{"compound": "tetragonal PdHf2", "space_group": "I4/mcm", "method": "r2SCAN meta-GGA", "atomic volume [Å³/atom]": 20, "experimental value": "PdHf2 (I4/mmm): volume = 19.48 Å³/atom (diffraction)"}
{"compound": "tetragonal Ru3Co4", "space_group": "I4/mmm", "method": "r2SCAN meta-GGA", "atomic volume [Å³/atom]": 12}
{"compound": "tetragonal Ni2La3B2N3", "space_group": "I4/mmm", "method": "r2SCAN meta-GGA", "atomic volume [Å³/atom]": 14, "experimental value": "volume = 14.38 Å³/atom (diffraction)"}
{"compound": "monoclinic Y2CaTe4", "space_group": "C2/m", "method": "r2SCAN meta-GGA", "atomic volume [Å³/atom]": 35}
{"compound": "TiCr2", "space_group": "Fd-3m", "method": "r2SCAN meta-GGA", "atomic volume [Å³/atom]": 13, "experimental value": "TiCr2 (P63/mmc): volume = 14.05 Å³/atom (diffraction)"}
{"compound": "monoclinic Y4SeS5", "space_group": "C2/m", "method": "r2SCAN meta-GGA", "atomic volume [Å³/atom]": 26}
{"compound": "Sc3SeS2", "space_group": "P63/mmc", "method": "DFT (PBEsol)", "atomic volume [Å³/atom]": 18}
{"compound": "orthorhombic GaY3O", "space_group": "Cmcm", "method": "r2SCAN meta-GGA", "atomic volume [Å³/atom]": 21}
{"compound": "monoclinic Sb4O5Br2", "space_group": "P21/c", "method": "r²SCAN+rVV10", "atomic volume [Å³/atom]": 21, "experimental value": "volume = 20.61 Å³/atom (293 K, diffraction)"}
{"compound": "Rh3Cu", "space_group": "R-3m", "method": "r2SCAN meta-GGA", "atomic volume [Å³/atom]": 13}
{"compound": "monoclinic Rh2Mg3La4", "space_group": "P2/m", "method": "r2SCAN meta-GGA", "atomic volume [Å³/atom]": 28}
{"compound": "Al4Se3", "space_group": "Pnnm", "method": "r²SCAN+rVV10", "atomic volume [Å³/atom]": 22}